Computed values

Q: What does HSEsol give for BiBrO [Pnma, no. 62]?
A: The volume is 21.4 Å³ per atom.
As measured, BiBrO (P4/nmm) has a volume of 20.64 Å³/atom (diffraction).

Task: estimate the PBEsol, harmonic result for PPaTc [P6_3/mmc, no. 194].
Answer: lowest optical phonon at Γ (negative if imaginary) by PBEsol 80 cm⁻¹, highest phonon at Γ without the LO shift by PBEsol 367 cm⁻¹, lowest phonon among the waves that double the cell (negative if imaginary) by PBEsol -107 cm⁻¹, most imaginary phonon (negative, or 0 if there is none) by PBEsol -107 cm⁻¹ and top of the phonon spectrum by PBEsol 383 cm⁻¹

Q: What does r2SCAN+D4 give for Y3BiSe6 [P21/m]?
A: The energy of formation is -1.73 eV per atom.

Task: estimate the r²SCAN result for FeTaO4 [C2/m].
Answer: density 6.54 g/cm³, energy above competing phases 4 meV/atom and cohesive energy 6.50 eV/atom